PBEsol run on Pb2FeTaO6 (P4/mmm) finished: largest local magnetic moment (spin contribution) = 3.418 μ_B [experiment: Pb2FeTaO6 (alloy, R3m): ordered moment = 3.08 μB (for Fe, 10 K, neutron powder diffraction)]
PBEsol run on NiBaSe2 (R-3m), (0001) in-plane biaxial strain of +2% finished: largest local magnetic moment (spin contribution) = 1.116 μ_B, total energy per atom referenced to zero strain = 4.890 meV atom⁻¹, average in-plane normal stress (+ tensile, − compressive) = 1.660 GPa
PBE run on NiCuF4 (Cmmm) finished: largest local magnetic moment (spin contribution) = 1.620 μ_B
PBE+U run on Cd5CuO6 (P31m) finished: largest local magnetic moment (spin contribution) = 0.762 μ_B
HSE03 run on CuCrO2 (C2/m), at 20 GPa finished: largest local magnetic moment (spin contribution) = 2.769 μ_B [experiment: CuCrO2 (R-3m) at ambient pressure: ordered moment = 2.8 μB (single crystal, for Cr, 5 K, neutron diffraction)]
TPSS run on cubic perovskite potassium manganese trifluoride finished: largest local magnetic moment (spin contribution) = 4.473 μ_B [experiment: ordered moment = 5 μB (perovskite, for Mn)]
AM05+U run on VSeO4 (P21/c), spins alternating (010) planes finished: largest local magnetic moment (spin contribution) = 1.051 μ_B
PBE+U run on EuGd2F8 (C2/m) finished: largest local magnetic moment (spin contribution) = 6.840 μ_B
rVV10 run on alpha-molybdenum trichloride (C2/m) finished: largest local magnetic moment (spin contribution) = 1.261 μ_B
revTPSS run on Na4FeO3 (Cc), -1% uniaxial strain along [001] finished: largest local magnetic moment (spin contribution) = 3.358 μ_B
r2SCAN0 run on MnZnCl2Br2 (C2/m) finished: largest local magnetic moment (spin contribution) = 4.532 μ_B
r²SCAN run on AlVCo3O6 (Cm) finished: largest local magnetic moment (spin contribution) = 2.560 μ_B
AM05 run on CdCrMnO4 (C2/c), +3.6% shear strain between [100] and [010] finished: largest local magnetic moment (spin contribution) = 3.571 μ_B
mBJ run on PbBiFeTiO6 (Imm2) finished: largest local magnetic moment (spin contribution) = 4.050 μ_B
PBE run on Ni2EuGe2 (I4/mmm), -1.5% [110] uniaxial strain finished: largest local magnetic moment (spin contribution) = 6.450 μ_B, total energy per atom referenced to zero strain = 1.170 meV atom⁻¹, uniaxial tensile stress (negative in compression) = -1.371 GPa
AM05 run on alpha-manganese(II) sulfate, collinear AFM, moments changing sign from one (001) plane to the next finished: largest local magnetic moment (spin contribution) = 4.526 μ_B, energy difference ΔE with respect to the ferromagnetically initialised state = -23.26 meV per Mn atom [experiment: MnSO4 (orthorhombic, Cmcm): ordered moment = 4.8 μB (for Mn, 4.2 K)]